Computed values

When CsCl-type CaPd is calculated with DFT (PBE), the bulk modulus is 56 GPa.
When ordered In0.25Al0.75As [P-43m] is calculated with DFT (PBEsol), the bulk modulus is 68 GPa.
We ran DFT (PBEsol) on fcc Ca [Fm-3m] and found that its bulk modulus is 18 GPa. In experiments on it, the bulk modulus is 18.4 GPa (fcc).
We ran DFT (PBEsol) on Li7Mg [P-6m2] and found that its bulk modulus is 16 GPa.
When Co2HfSi2 [I4/mmm] is calculated with PET-OMAD-S (machine-learned potential), the bulk modulus is 189 GPa.
We ran DFT (PBEsol) on zinc-blende ZnS [F-43m] and found that its bulk modulus is 79 GPa. As measured, it has a bulk modulus of 77.1 GPa.
We ran PET-MAD-S 1.6 (machine-learned potential) on HfTiN2 [P4/nmm] and found that its bulk modulus is 228 GPa.
When RuOs3Al8 [Immm] is calculated with DFT (PBEsol), the bulk modulus is 197 GPa.
When NbZr2TiN4 [P4/mmm] is calculated with DFT (r2SCAN), the bulk modulus is 282 GPa.
When CsCl-type TaMo (on the lattice of WMo) is calculated with DFT-LDA, the bulk modulus is 312 GPa.
When TaWC [P3m1] is calculated with DFT (r2SCAN), the bulk modulus is 300 GPa.
When layered lithium cobalt oxide is calculated with DFT (PBEsol), the bulk modulus is 160 GPa. Experimentally, it has a bulk modulus of 149 GPa.